Simulation summary

Crystal & Space group & System & Method & Remark & Highest Γ-point phonon frequency [cm^-1] & experimental value \\
\hline
KScCdF6 & P312 & - & DFT-HSE06 & without LO-TO splitting & 481 & - \\
Rb$_2$MnCl$_5$Br & I4mm & - & DFT-r2SCAN & without LO-TO splitting & 342 & - \\
TaW$_3$ & P4/mmm & - & DFT-PBEsol & without LO-TO splitting & 219 & - \\
ordered K$_2$Si$_{0.5}$Ge$_{0.5}$P$_2$ & I222 & uniaxial ε_[001] = +2%, ε$_⊥$ = 0 & DFT-r2SCAN & without LO-TO splitting & 444 & - \\
Ge$_2$As$_2$Te$_5$ & P$\bar{3}$m1 & [11$\bar{2}$0] axis strained uniaxially by -1.5% & r²SCAN+rVV10 & without LO-TO splitting & 197 & - \\
Pd$_3$Au & I4/mmm & 8 GPa & EAM (force field) & without LO-TO splitting & 210 & - \\
GaAl$_2$PAs$_2$ & P3m1 & 1 GPa & DFT-r2SCAN & without LO-TO splitting & 434 & - \\
Cd$_2$HgS$_2$Te & Imm2 & - & DFT-PBEsol & without LO-TO splitting & 262 & - \\
Bi$_2$STeF$_2$ & P3m1 & - & HSE06+D3 & without LO-TO splitting & 269 & - \\
Y3Sc2InN6 & Cmmm & - & PET-OMAD-S (machine-learned potential) & without LO-TO splitting & 552 & - \\
MgHg$_2$Se$_2$Te & Imm2 & - & DFT-PBEsol & without LO-TO splitting & 275 & - \\
In$_4$N$_3$Sb & Pm & - & GFN1-xTB (tight binding) & doubtful: it relaxed to a cell whose proportions differ from the given one's by over 8%; without LO-TO splitting & 438 & - \\
Co3InN & Pm-3m & - & BEEF-vdW & without LO-TO splitting & 496 & - \\
ordered In$_{0.5}$Al$_{0.5}$P$_{0.5}$As$_{0.5}$ & P$\bar{4}$m2 & - & DFT-PBEsol & without LO-TO splitting & 401 & - \\
rutile (TiO$_2$) & - & - & MACE-MPA-0 (machine-learned potential) & without LO-TO splitting & 761 & highest zone-centre phonon 826 cm⁻¹ (rutile, B2g, highest Raman-active mode) \\
K2PdS2 & Immm & - & DFT-r2SCAN & without LO-TO splitting & 321 & - \\
NaIn$_3$P$_2$Te$_2$ & P$\bar{4}$m2 & same cell size and shape as AgIn$_3$P$_2$Te$_2$ & DFT-r2SCAN & without LO-TO splitting & 324 & - \\
Ba$_2$YAsO$_6$ & Fm$\bar{3}$m & - & DFT-r2SCAN & without LO-TO splitting & 744 & - \\
SrFe$_2$S$_4$ & I4/m & same cell size and shape as BaFe$_2$S$_4$ & SevenNet-l3i5 (machine-learned potential) & without LO-TO splitting & 439 & - \\
HfPdZn$_2$ & P4/mmm & - & N12 & without LO-TO splitting & 184 & - \\
BaN$_2$Ti & P4/nmm & - & DFT-r2SCAN & without LO-TO splitting & 798 & - \\
Rb$_2$PbSb$_2$ & Ibam & - & PET-OMat-S (machine-learned potential) & without LO-TO splitting & 134 & - \\
HfAuAl & F$\bar{4}$3m & - & rev-vdW-DF2 & without LO-TO splitting & 257 & - \\
rock-salt CdS & Fm-3m & - & HISS & without LO-TO splitting & 128 & CdS (F-43m): highest zone-centre phonon 246 cm⁻¹ (film, 4.1 nm, 100 K, in situ resonant Raman) \\
CuMoO$_4$-III & - & -4.5% isotropic strain within the (010) plane & PET-OMat-S (machine-learned potential) & not the ground state; without LO-TO splitting & 819 & - \\
CsCl-type RuSi & Pm$\bar{3}$m & [111] axis strained uniaxially by -2.4% & PET-OMAD-S (machine-learned potential) & without LO-TO splitting & 301 & - \\
YPdP & P6$_3$/mmc & same cell size and shape as LaPdP & DFT-PBEsol & without LO-TO splitting & 259 & - \\
SiSn & P63mc & -1% biaxial strain in the (0001) plane & GFN1-xTB (tight binding) & without LO-TO splitting & 366 & - \\
ThNBr & P4/nmm & - & DFT-r2SCAN & without LO-TO splitting & 581 & - \\
ordered Mg$_{0.5}$Hg$_{0.5}$O & Pmmn & - & PET-OMAD-S (machine-learned potential) & without LO-TO splitting & 568 & - \\
Hg4STe3 & P3m1 & - & DFT-r2SCAN & without LO-TO splitting & 238 & - \\
LaFBr$_2$ & P6$_3$/mmc & uniaxial ε_[11$\bar{2}$0] = +1.5%, ε$_⊥$ = 0 & rVV10 & without LO-TO splitting & 293 & - \\